DFT results

| crystal | space group | case | functional | volume [Å^3/atom] | lab value |
|---|---|---|---|---|---|
| wurtzite CdSe | - | - | DFT (LDA) | 27.3 | volume 28.05 Å³/atom (diffraction) |
| V2TaTiC4 | P2/c | biaxially strained by +0.75% in the (100) plane | DFT-r2SCAN | 9.9 | - |
| ThPd | Pnma | biaxially strained by +0.5% in the (001) plane | DFT-r2SCAN | 24.5 | unstrained ThPd (Pnma): volume 24.25 Å³/atom (diffraction) |
| TiNb | Cmmm | - | WC | 16.9 | - |
| Ga2AlP3 | C222 | biaxially strained by -1.5% in the (010) plane | PET-OMAD-S (machine-learned potential) | 19.9 | - |
| zinc-blende InAs | F-43m | biaxially strained by +1.2% in the (111) plane | PBEsol+D3(BJ) | 28.4 | unstrained InAs (F-43m): volume 27.79 Å³/atom (diffraction) |
| AgO | P42/mmc | - | DFT-PBE | 15.3 | AgO (C2/c): volume 13.31 Å³/atom (diffraction) |
| KInSe2 | I-42d | - | DFT-PBE | 34.2 | KInSe2 (C2/c): volume 31.17 Å³/atom (diffraction) |
| Na3LiAl4O8 | C2 | - | DFT-PBEsol | 12.1 | - |
| BaZnSe2 | P3m1 | P = 0.5 GPa | PET-MAD-S 1.6 (machine-learned potential) | 33.2 | - |
| SnGeSi4 | P3m1 | under uniaxial strain of -0.75% in the [1-100] direction | DFT (LDA) | 21.8 | - |
| hexagonal Fe3Sn | - | magnetic moments reversed on every other (0001) plane | DFT-PBE | 13.8 | Fe3Sn (P63/mmc): volume 13.98 Å³/atom (diffraction) |
| ZrSn2S3Se3 | P3m1 | - | rev-vdW-DF2 | 24.2 | - |
| ZnHgSSe | Pmm2 | +1.5% biaxial strain in the (001) plane | Stillinger-Weber (force field) | 24.2 | - |
| CeO2 | I41/amd | - | MACE-MPA-0 (machine-learned potential) | 18.3 | CeO2 (Fm-3m): volume 13.20 Å³/atom (diffraction) |
| Se | P3121 | -1.6% biaxial strain in the (0001) plane | PBE+D3 | 24.8 | unstrained Se (P3221): volume 27.10 Å³/atom (diffraction) |